DFT results

When Cu2Sn (P4/nmm) is calculated with r²SCAN, the cell volume per atom is 16 Å^3/atom. When Sr3Ga2O6 (I4/mmm) is calculated with HSE06, the cell volume per atom is 14 Å^3/atom. When MgPd2Tb2 (P4/mbm, tetragonal) is calculated with r²SCAN, the cell volume per atom is 22 Å^3/atom. Experiment gives it a volume of 22.13 Å³/atom (diffraction). We ran LDA on MAX-phase chromium aluminum carbide and found that its cell volume per atom is 11 Å^3/atom. We ran PBEsol on Al3TaZr4 (I4/mcm, tetragonal) and found that its cell volume per atom is 19 Å^3/atom. We ran r²SCAN on CuLa12Ni23Rh36 (P-6m2, hexagonal) and found that its cell volume per atom is 16 Å^3/atom. When Nb2O8TiZn (C2/c, monoclinic) is calculated with HSE06, the cell volume per atom is 11 Å^3/atom. We ran r²SCAN on Y2Co3Ru3B4 (P2/m) and found that its cell volume per atom is 12 Å^3/atom.